Experimentally, NbN (P63/mmc) has a volume of 10.55 Å³/atom (diffraction). DFT-PBE gives delta′-niobium mononitride a V/N of 10.7 Å³ per atom.

DFT-PBE gives CuYLaO4 (Aem2) ((010) in-plane biaxial strain of +2.4%, no out-of-plane cell relaxation) an average nearest-neighbour interatomic distance of 2.120 Å, a minimum first-shell distance around La of 2.261 Å and a maximum first-shell bond length around lanthanum of 2.996 Å.

SevenNet-0 (machine-learned potential) predicts that CuMgNF (P3m1) has a ΔE_f of -0.78 eV per atom.

When Ti (P63/mmc) is measured, the plasma energy is 2.52 eV (Drude fit by eye to infrared optical constants). DFT-PBEsol predicts that titanium (Ti) (Im-3m) has an average DOS within approximately ±0.2 eV of the Fermi level of 2.153 states/eV per atom, an average v_F of 3.092 10⁵ m/s, a directionally averaged bare plasma frequency of 6.168 eV, a directionally averaged resistivity–mean free path product of 4.590 10⁻¹⁶ Ω m² and a total energy relative to the hexagonal close-packed (A3) phase of 102.5 meV/atom.

PET-OMat-S (machine-learned potential) gives MoCrN2 (P-3m1) an elastic constant C44 of 246.6 GPa.

DFT (LDA) predicts that Al2NP (P3m1) has a K_0 of 119 GPa.

DFT-PBE predicts that HfFe5Sn2Ge2 (Cm) has a net magnetic moment μ of 0.84 μB per atom.

DFT-PBEsol gives Ge2SiN4 (P2_1/m) (+0.75% equibiaxial strain in (001)) a V/N of 11.8 Å³ per atom.

DFT-PBEsol gives calcite-type lutetium borate an effective mass of electrons of 0.47 m₀.

DFT-PBEsol predicts that an isolated sheet of silicon ditelluride (SiTe2) has an average DOS within approximately ±0.2 eV of the Fermi level of 0.445 states/eV per atom.

rSCAN gives WMoSe2Te2 (P-6m2) a directionally averaged hole effective mass (harmonic mean) of 0.625 m₀.

In experiments on LuNi2B2C (I4/mmm) at ambient pressure, the band gap is 0 eV (a metal, no gap). optB86b-vdW gives lutetium nickel borocarbide (LuNi2B2C) (I4/mmm) (at 4 GPa) a calculated band gap of 0.00 eV.

DFT-PBEsol predicts that AlYN2 (P-4m2) has a V/N of 13.9 Å³ per atom.

DFT (r2SCAN) gives Co6TiCdC2 (P4/mmm) (remark: doubtful) an average DOS within approximately ±0.2 eV of the Fermi level of 0.514 states/eV per atom.

DFT (LDA) predicts that SnHfO4 (P-4m2) has a V/N of 10.9 Å³ per atom.

DFT-PBEsol predicts that Ga3P2As (Cc) has a V/N of 20.9 Å³ per atom.